Compound	Symmetry	Case	Functional	Remark	ω_max(Γ) [1/cm]	experimental value
cubic BAs	F-43m	+1.5% biaxial strain in the (001) plane	DFT-PBEsol	without LO-TO splitting	677	unstrained BAs (zinc blende, F-43m): highest zone-centre phonon 697.7 cm⁻¹ (single crystal, Raman spectroscopy)
D022 niobium trialuminide	-	-	DFT-PBEsol	without LO-TO splitting	361	-
trigonal ordered Cd0.5Zn0.5S	No. 156	-	DFT-PBEsol	without LO-TO splitting	324	-
pyrite ferrous disulfide	-	-	PET-OMAD-S (machine-learned potential)	without LO-TO splitting	428	highest zone-centre phonon 430 cm⁻¹ (pyrite, cubic, single crystal, 300 K, micro-Raman)
NiAl	P4/mmm	on the lattice of TiAl	DFT-PBEsol	without LO-TO splitting	111	-
MgCu2-type SrAl2	Fd-3m	-	DFT-PBE	without LO-TO splitting	282	-
NaCl-type lanthanum monophosphide	-	P = 4 GPa	PBE+rVV10L	without LO-TO splitting	179	-
sphalerite (zinc monosulfide)	-	-	DFT-PBE	without LO-TO splitting	264	highest zone-centre phonon 277 cm⁻¹ (Raman scattering at room temperature)
TiMo2	I4/mmm	on the lattice of WMo2	DFT-PBEsol	without LO-TO splitting	262	-
monoclinic ZnTeO4	No. 13	-	DFT-PBEsol	without LO-TO splitting	757	-
cubic NbIr3	No. 221	-	DFT-PBEsol	without LO-TO splitting	174	-
tetragonal NbRuN	No. 129	-	PET-OMat-S (machine-learned potential)	without LO-TO splitting	546	-
cubic TiTaNb2	No. 225	-	DFT-PBEsol	without LO-TO splitting	210	-
LiO3Br	R3m	-	SevenNet-0 (machine-learned potential)	without LO-TO splitting	790	-
In2GaN3	P-3m1	-	GFN1-xTB (tight binding)	without LO-TO splitting	356	-
tetragonal CdPbS2	No. 115	-	DFT-PBEsol	without LO-TO splitting	259	-
AlB2-type zirconium boride	-	-	DFT-PBEsol	without LO-TO splitting	787	-
tetragonal Pb2SnS2Se	No. 139	-	PET-OMat-S (machine-learned potential)	without LO-TO splitting	161	-
AlB2-type yttrium diboride	-	+1% [11-20] uniaxial strain	DFT (LDA)	without LO-TO splitting	640	-
tetragonal InBAs2	No. 115	-	DFT-PBEsol	without LO-TO splitting	572	-
rock-salt TaC	Fm-3m	+0.8% biaxial strain in the (001) plane	DFT-PBEsol	without LO-TO splitting	575	-
WRuN	P4/nmm	-	PET-OMat-S (machine-learned potential)	without LO-TO splitting	681	-
trigonal Hf2N2S	No. 164	P = 6 GPa	DFT-PBEsol	without LO-TO splitting	653	-
C49 zirconium disilicide	-	-	DFT-PBEsol	without LO-TO splitting	447	-